Simulation summary

When Mg3Sb2 (P-3m1) (+1% uniaxial strain along [0001]) is calculated with DFT-PBEsol, the lowest zone-centre optic mode frequency (negative when imaginary) is 74.75 cm⁻¹, the isotropic average of the lattice thermal conductivity tensor at 300 K is 1.636 W/(m K), the lattice thermal conductivity perpendicular to the c axis at 300 K is 1.527 W/(m K) and the Tr(κL)/3 at 300 K with zero isotopic mass variance is 1.644 W/(m K). As measured, Mg3Sb2 (P-3m1) has a thermal conductivity of 1.4 W/(m K) (300 K, lattice part, p-type, approximate). As measured, unstrained Mg3Sb2 (P-3m1) has a thermal conductivity of 1.55 W/(m K) (single crystal, in the basal plane, steady state below 300 K).
When H2 Hf1 Se1 (R3̄m, no. 166) (-3% biaxial strain parallel to (0001)) is calculated with vdW-DF3-opt1, the lowest zone-centre optic mode frequency (negative when imaginary) is 49.25 cm⁻¹.
We ran DFT-PBEsol on Al2TaC3 (P-3m1) (+1% biaxial strain in the (10-10) plane) and found that its lowest zone-centre optic mode frequency (negative when imaginary) is 58.03 cm⁻¹.
When Ag2 Ba1 La1 Zn2 (P3̄m1, no. 164) is calculated with DFT-PBEsol, the lowest zone-centre optic mode frequency (negative when imaginary) is 56.71 cm⁻¹, the 300 K lattice-scattering resistivity in the basal plane is 27.77 μΩ·cm, the c-axis electron-phonon resistivity at 300 K is 98.36 μΩ·cm, the e-ph coupling constant is 0.525 and the electronic mean free path at T = 300 K is 4.937 nm.